hybrid DFT (HSE06) run on Ba7Th(BO3)6 (R-3) finished: calculated bandgap energy = 5.9 eV
anisotropic Eliashberg theory in r²SCAN run on Ti2Nb2In (P4/nmm) finished: r2SCAN superconducting critical temperature from the anisotropic Eliashberg equations = 7.9 K
HSE06 with spin-orbit coupling where it matters, averaged at 300 K, over all directions run on Sr6PbFe4O10Cl6 (P-4m2), carriers: holes (remark: without spin-orbit coupling) finished: avg. mh* at the HSE06 level = 0.49 m0
DFT (r2SCAN) run on PtZn4 (P213), (201) surface finished: WF = 4.5 eV
DFT (r2SCAN) run on Al2S3 (R-3c) finished: ρ_calc = 2.90 g/cm^3, crystal binding energy relative to isolated atoms = 4.41 eV/atom; vs experimental value: density = 2.36 g/cm³ (γ); Al2S3 (P61): cohesive energy = 4.59 eV per atom (heats of formation)
DFT (r2SCAN) run on Ba4Pb3Ti4Nb4O24 (P-42m), (110) surface finished: γ_surf = 1.0 J/m^2
r²SCAN+rVV10 run on CrMo7Te16 (P-6m2) finished: heat of formation = -0.3 eV/atom
r²SCAN+rVV10 run on Li2SrCa2Ge2Te4Se2 (R-3m) finished: static dielectric constant κ = 52
DFT (r2SCAN) run on monoclinic ZrO2 (P21/c) finished: shear modulus = 92 GPa, E-modulus = 236 GPa; vs experimental value: shear modulus = 96 GPa (monoclinic, polycrystal, 298 K), Young's modulus = 244 GPa (powder, compiled measurements extrapolated to zero porosity)
r²SCAN+rVV10 run on Cu3Cd6In3Sn2S14 (P1) finished: energy of exfoliation = 35.3 meV Å⁻²
G0W0 with the Bethe-Salpeter equation (from r²SCAN) run on CdZn3(CN2)4 (I-42m) finished: calculated optical bandgap at the G0W0/BSE level = 4.19 eV, calculated Eb of the optical-gap exciton = 0.51 eV
DFT (r2SCAN) run on Gd2FeOsB4 (P21/m), (101) surface finished: γ_surf = 1.6 J/m^2
DFT (r2SCAN) run on PdP (P63/mmc), (21-30) surface finished: WF = 5.1 eV
DFT (r2SCAN) run on Ba2Pt2PbGe (P21) finished: bulk modulus B = 59 GPa
DFT (r2SCAN) run on Mg2TiWN4 (I-4m2) finished: atomic volume = 10 A^3/atom
perturbation theory (r²SCAN) run on AgBiSe2 (Fd-3m), temperature: 600, bands: hse06, carriers: electrons, doping: 19 finished: ion-clamped dielectric constant passed to AMSET = 18.9
hybrid DFT (HSE06) run on ThOS (P4/nmm) finished: calculated bandgap energy = 2.0 eV; vs experimental value: band gap = 2.22 eV (single crystal, single-crystal optical absorption)
hybrid DFT (HSE06) run on LaZnSbO (P4/nmm), temperature: 300 finished: HSE06 lattice thermal conductivity κ_lat in the c direction at room temperature from the phonon Boltzmann equation = 1.82 W/mK
HSE06 with spin-orbit coupling where it matters, at 300 K run on Ge3SiS8 (P-4) finished: HSE06 density-of-states hole mass mdh = 1.51 m0
hybrid DFT (HSE06) run on IrPTe (Pbca) finished: atomic volume = 19 A^3/atom
optB86b-vdW run on (SF3)(BF4) (R3) finished: ρ_calc = 1.93 g/cm^3, formation energy ΔEcp relative to the most competing phases = 33 meV/atom
the bands' velocities (r²SCAN, with PBEsol's spin-orbit correction) run on Ta2BC (Cmcm), spin-orbit: if heavy finished: r2SCAN plasma energy including any spin-orbit correction = 4.87 eV
DFT (r2SCAN) run on NbO-type MoN, (310) surface finished: WF = 4.0 eV; vs experimental value: MoN (phase not stated): work function = 5.33 eV (capacitor top electrode material)
DFT (r2SCAN) run on ZnGa4As4S (Cm) finished: net magnetic moment μ = 0.0 μ_B/atom
Boltzmann equation in PET-OMat, on a structure that the potential relaxed and DFT didn't run on MgCoCr4O8 (F-43m), temperature: 300 (remark: without scattering by spins) finished: direction-averaged lattice thermal conductivity at room temperature from the phonon BTE with a machine-learning interatomic potential = 43.41 W/mK, lattice thermal conductivity (LTC) along the highest-LTC direction, MLFF-based BTE, 300 K = 43.41 W/mK, κL along the lowest-κ direction at room temperature (MLIP, BTE) = 43.41 W/mK, max/min LTC anisotropy at room temperature (MLIP-BTE) = 1.00, average lattice thermal conductivity without isotope scattering at room temperature from the Boltzmann transport equation with a machine-learned interatomic potential = 43.84 W/mK, κL along a at room temperature (MLIP, BTE) = 43.41 W/mK
DFT (r2SCAN) run on Lu2O3 (R-3c), (10-14) surface finished: γ_surf = 1.6 J/m^2
r²SCAN+rVV10 run on ZnBe3Se4 (P63mc) finished: net magnetic moment μ = 0.0 μ_B/atom
DFT (r²SCAN) run on MgMnO3 ilmenite, start: r²SCAN finished: band gap of the r2SCAN starting point for G0W0 = 2.50 eV
r²SCAN+rVV10 run on In2Sb2Te5 (R-3m) finished: heat of formation = -0.3 eV/atom
r²SCAN+rVV10 run on (S4)(S6)(As4O6)2 (Cm), (111) surface finished: γ_surf = 0.1 J/m^2
DFT (r2SCAN) run on ScTi2Ru3 (P-3m1) finished: electrical resistivity due to phonon scattering at room temperature in the direction of highest conductivity (r²SCAN plus any spin-orbit coupling correction) = 3.97 micro-ohm cm
phonons at Γ and the response to a field (r²SCAN) run on CuAuAl2Te4 (I-42m), temperature: 600, bands: hse06, carriers: electrons, doping: 19 finished: static relative permittivity supplied to AMSET = 11.6, effective polar optical phonon energy = 23 meV